Computed values

Within DFT (PBE), the neutral indium self-interstitial in GaInO3 in R-3, rhombohedral (supercell size: 40 atoms, reference: pure elements) is found to have a formation energy of 5.61 eV.

C2TaV (10-10) in R-3m, rhombohedral (thickness t = 4.4 Å) was studied in DFT (PBEsol), where its γ_surf equals 3.93 J/m².

In the lab, KCrS2 (R-3m) shows an ordered moment of 3.04 μB (powder, for Cr, neutron diffraction). potassium chromium disulfide in R-3m, rhombohedral was studied in DFT (PBEsol), where its largest atomic spin magnetic moment equals 2.727 Bohr magnetons.

Within DFT (PBE), a gallium substitutional on silicon in C2SiW in P6_3mc, hexagonal (dopant: Ga, 12.5%) is found to have an average DOS within approximately ±0.4 eV of the Fermi level of 0.383 states/eV per atom.

Within vdW-DF-cx, BC2P (110) in P222_1, orthorhombic (thickness t = 8.6 Å) (remark: doubtful: it includes the strain energy of another functional's geometry) is found to have a γ_surf of 2.51 J/m².

Within PET-OMat-S+D3(BJ) (machine-learned potential), a sheet of In5GaTe6 (remark: doubtful: the cell and its end members may not have kept one structure) is found to have a mixing enthalpy ΔH_mix with respect to GaTe and InTe in the same 2D structure of 4.745 meV/atom.

Within DFT (PBE), CGe5Si5Sn in Pm, monoclinic (remark: doubtful: it includes the strain energy of another functional's geometry) is found to have an E_form of 0.24 eV per atom.

When Co (fcc, Fm-3m) is measured, the saturation moment per atom is 1.7 μB (approximate value). dhcp cobalt was studied in DFT-LDA, where its net spin moment equals 1.56 μB/atom.

Within SevenNet-l3i5+D3(BJ) (machine-learned potential), a lead substitutional on aluminum in AlGaN2 in R3m, rhombohedral (1 of 7 replaced) is found to have a substitution energy E_sub of 5.45 eV.

Within PBE+D3(BJ), AsIMg2 (11-20) in R3m, rhombohedral (thickness t = 8.8 Å) is found to have an IP of 5.24 eV.

CdSe5Zn4 (100) in I-4m2, tetragonal (thickness t = 8.2 Å) was studied in DFT-LDA, where its E_vac − E_CBM equals 4.23 eV.

Within HSE06 hybrid DFT, a sheet of In3GaTe2SeS is found to have a theoretical band-gap energy of 2.03 eV.

Within r2SCAN meta-GGA, Al2O8TaV in I-4, tetragonal (remark: doubtful) is found to have a harmonic mean of the directional hole effective masses of 2.469 m_e.

PbSnTa6 in Pm-3, cubic was studied in DFT (PBEsol) (remark: doubtful: the cell and its end members may not have kept one structure), where its Ta3Sn–Ta3Pb mixing energy (Pm-3n endmembers as reference) equals -0.031 meV/atom.

A sheet of PtPdSe2TeS was studied in DFT (PBE) (remark: doubtful), where its harmonic mean of the directional hole effective masses equals 1.401 m_e.

GeN8Si5 in I-4, tetragonal was studied in DFT (PBEsol), where its highest phonon frequency at q = 0 for the cell used in the calculation equals 935.6 cm-1 and its Si3N4–Ge3N4 mixing energy (I-43d endmembers as reference) equals 3.389 meV/atom.